MACE-MPA-0 (machine-learned potential) gives monoclinic IrRuNi6Si8 (space group Pm) a bulk modulus of 167 GPa.
PET-OMat-S (machine-learned potential) gives LiAuBr2 (space group R-3m) a formation energy of -0.7 eV/atom.
rev-vdW-DF2 gives 1T-PtSe2 (space group P-3m1) a lowest optical phonon at the zone centre (negative if imaginary) of 162.4 cm⁻¹.
Measurements on MoP (P-6m2) find a volume of 14.35 Å³/atom (diffraction). LAK predicts that hexagonal MoP (space group P63/mmc) has a volume of 15 Å³/atom.
DFT (r2SCAN) predicts that rhombohedral H2TaNbS6 (space group R3) has a density of states within about 0.2 eV of the Fermi level of 0.208 states/eV per atom.
DFT-PBEsol gives tetragonal CsSc2P2 (space group I4/mmm) a density of 3.213 g/cm³, a mean distance to the nearest neighbour of 2.856 Å, a lattice constant a of 4.583 Å, a lattice constant c of 14.01 Å and a mean distance from the Sc site to its 4 nearest neighbours of 2.572 Å.
DFT-PBE gives tetragonal Ba2TiTaO6 (space group P4/mmm) (ε_biax = -2.25% in the (001) plane, all other strains zero) a mean distance to the nearest neighbour of 2.154 Å, a shortest distance from Ba to its first shell of neighbours of 2.774 Å and a longest distance from Ba to its first shell of neighbours of 2.935 Å.
DFT-PBE gives monoclinic GeSiN2O (space group P21) a lattice constant a of 5.410 Å, a lattice constant b of 5.029 Å, a lattice constant c of 5.429 Å, a density of 3.641 g/cm³, a mean distance to the nearest neighbour of 1.707 Å and a β of the conventional cell of 116.7 °.
DFT (r2SCAN) gives trigonal ScGa2N3 (space group P3m1) a volume of 12 Å³/atom.
PET-MAD-S 1.6+D3(BJ) (machine-learned potential) predicts that monoclinic Ca2WMoO8 (space group C2) (under uniaxial strain of -1.2% in the [010] direction) has an energy relative to the unstrained cell of 0.214 meV/atom and a uniaxial stress, positive in tension of -0.376 GPa.
PBE+U gives rhombohedral CdMn6CrO12 (space group R-3) a volume of 10 Å³/atom.
MACE-MPA-0 (machine-learned potential) predicts that rhombohedral ScBiAl2O6 (space group R3) has an elastic constant C44 of 77.72 GPa, a Poisson's ratio (Hill average) of 0.257, a longitudinal speed of sound in a polycrystal of 6.511 km/s, a transverse speed of sound in a polycrystal of 3.723 km/s and an elastic Debye temperature of 557.1 K.